DFT results

| Crystal | Symmetry | System | Method | Remark | Result | expt. |
|---|---|---|---|---|---|---|
| TiZr2S5Se | Cm | - | rev-vdW-DF2 | - | absorption edge at α = 10 μm⁻¹ 1.151 eV; spectral reflectance at 589 nm 41.23 %; real part of the complex refractive index at 589 nm 3.240; extinction coefficient k at 589 nm 2.018; real part of the complex refractive index at 193 nm 1.606; extinction coefficient k at 193 nm 1.967 | - |
| In2PdIrMg4 | No. 187 | - | DFT-PBEsol | - | DOS near EF (about ±0.2 eV) 0.499 states/eV per atom; shear modulus (VRH average) 29.10 GPa; Hill Young's modulus EH 78.28 GPa; elastic stiffness constant C11 149.4 GPa; elastic stiffness constant C12 98.18 GPa; elastic stiffness constant C13 39.75 GPa | - |
| ZnMn2TiO6 | R3 | +0.75% biaxial strain in the (0001) plane | DFT-HSE06 | - | out-of-plane strain ε⊥ for the (0001) orientation -0.609 % | - |
| ordered Sc0.6Ga0.4N | No. 119 | on the lattice of In3Ga2N5 | DFT-PBEsol | - | elastic stiffness constant C33 189.8 GPa; elastic stiffness constant C44 70.42 GPa; polycrystalline Poisson's ratio ν (Hill average) 0.305; longitudinal sound velocity vl (polycrystalline) 7.021 km s⁻¹; transverse sound velocity vt of the polycrystalline aggregate 3.717 km s⁻¹; Debye temperature from elastic constants 516.5 K | - |
| Si2CGe | No. 35 | +2% uniaxial strain along [001] | DFT-PBEsol | - | DOS near EF (about ±0.4 eV) 0.082 states/eV per atom; total energy per atom referenced to zero strain 2.620 meV atom⁻¹; tension-positive uniaxial stress 3.008 GPa | - |
| Zn3STe2 | No. 1 | - | DFT-r2SCAN | - | calculated direct gap Eg,dir 0.940 eV | - |
| IrRuMoO6 | No. 164 | P-3m1 order with 33% unlike pairs | optPBE-vdW | not the ground state | calculated band gap Eg 0.00 eV | - |
| cubic AlAs | - | - | PET-OMat-S (machine-learned potential) | - | cell volume per atom 23.6 Å³/atom | volume 22.67 Å³/atom (diffraction) |
| NbTe | P63/mmc | - | AM05 | - | ΔHf -0.05 eV per atom | - |
| Fe3Ni | Cmmm | - | MS0 | - | magnetization M 2.14 μ_B/atom | - |
| YVO4 | I41/amd | - | SCAN | - | calculated direct gap Eg,dir 3.349 eV | band gap 3.8 eV (zircon, single crystal, optical absorption and reflectance) |
| ordered SrMgZn0.5Hg1.5Si2 | No. 8 | on the lattice of Sr2Mg2ZnCu3Si4 | DFT-r2SCAN | - | DOS near EF (about ±0.4 eV) 0.148 states/eV per atom; shear modulus (VRH average) 47.65 GPa; Hill Young's modulus EH 125.1 GPa; polycrystalline Poisson's ratio ν (Hill average) 0.312; longitudinal sound velocity vl (polycrystalline) 4.839 km s⁻¹; transverse sound velocity vt of the polycrystalline aggregate 2.528 km s⁻¹ | - |
| CuInTe2 | I-42d | -0.75% uniaxial strain along [001] | DFT-PBEsol | - | total energy per atom referenced to zero strain 0.197 meV atom⁻¹; tension-positive uniaxial stress -0.267 GPa | - |
| Al3In2BN6 | No. 146 | - | PBEsol+D3(BJ) | - | calculated band gap Eg 1.49 eV | - |
| Nb2C | P-3m1 | +1% biaxial strain in the (11-20) plane | vdW-DF2 | - | DOS near EF (about ±0.2 eV) 0.413 states/eV per atom; average vF 2.862 10⁵ m/s; total energy per atom referenced to zero strain 3.540 meV atom⁻¹; average in-plane normal stress (+ tensile, − compressive) 3.867 GPa | - |
| FeGdGe2 | No. 63 | - | DFT-PBEsol | - | cell volume per atom 17.6 Å³/atom | - |
| OsNaCsO4 | No. 82 | - | DFT-PBEsol | - | frequency of the lowest Γ-point optical mode (negative values denote imaginary frequencies) 69.97 1/cm | - |
| Lu4AsTe3 | Cmmm | - | DFT-HSE06 | - | calculated band gap Eg 0.00 eV | - |
| YMg2AsO6 | No. 146 | - | DFT-r2SCAN | - | electron effective mass 0.52 mₑ | - |
| In4Co6PdAu | No. 156 | - | MACE-MPA-0 (machine-learned potential) | - | incompressibility 119 GPa | - |
| Zn2BaSi | No. 63 | - | DFT-PBEsol | - | frequency of the lowest Γ-point optical mode (negative values denote imaginary frequencies) 54.82 1/cm | - |
| MnAl | Pm-3m | - | DFT-PBEsol | - | cell volume per atom 12.4 Å³/atom | - |
| CuNiLaNaAs2 | No. 187 | - | r²SCAN-L | - | calculated band gap Eg 0.00 eV | - |
| MgIn2AlSn2 | Ibam | - | DFT-PBEsol | - | frequency of the lowest Γ-point optical mode (negative values denote imaginary frequencies) 27.25 1/cm | - |
| In5AlN3As3 | P3m1 | - | DFT-HSE06 | doubtful: it includes the strain energy of another functional's geometry | ΔHf 0.06 eV per atom | - |
| C4H5N2O3P | P21/c | at 1 GPa | DFT-r2SCAN | doubtful | hole effective mass (harmonic mean over directions) 2.153 mₑ | - |
| MnCdAl2 | I4/mmm | - | DFT-HSE06 | not the ground state | DOS near EF (about ±0.2 eV) 0.410 states/eV per atom; spin polarization ratio near the Fermi energy -25.68 %; largest single-site spin moment (m_max) 4.322 μB | - |
| TiFePb | P63/mmc | - | SCAN+rVV10 | not the ground state; doubtful: it includes the strain energy of another functional's geometry | ΔHf 0.07 eV per atom | - |
| Ta2FeBa3O9 | No. 164 | +3% biaxial strain in the (0001) plane | r²SCAN+rVV10 | - | magnetization M 0.27 μ_B/atom | - |
| MnCu4Hg5 | P4/mmm | -1.2% biaxial strain in the (001) plane | DFT-PBEsol | doubtful | total energy per atom referenced to zero strain 0.676 meV atom⁻¹ | - |
| GaCuSi2O6 | No. 146 | - | SevenNet-l3i5 (machine-learned potential) | - | ΔHf -1.95 eV per atom | - |
| RhCo | No. 129 | - | DFT-PBEsol | - | orbital moment m_orb of the most strongly magnetic element 0.066 μB; polycrystalline Poisson's ratio ν (Hill average) 0.267; longitudinal sound velocity vl (polycrystalline) 6.250 km s⁻¹; transverse sound velocity vt of the polycrystalline aggregate 3.523 km s⁻¹; Debye temperature from elastic constants 509.3 K | - |